First-principles data

monoclinic Ca3N6Tm2U (C2/m, No. 12) was studied in r²SCAN, where its atomic volume equals 14 Å^3/atom.
Within r²SCAN, MnNi5Sb (P4/mmm) is found to have an atomic volume of 13 Å^3/atom.
Tb3FeGaS7 (P63) was studied in r²SCAN, where its atomic volume equals 21 Å^3/atom. Experiment gives it a volume of 20.47 Å³/atom (173 K, diffraction).
Within r²SCAN, tetragonal Ga3TaZr4 (I4/mcm, No. 140) is found to have an atomic volume of 19 Å^3/atom.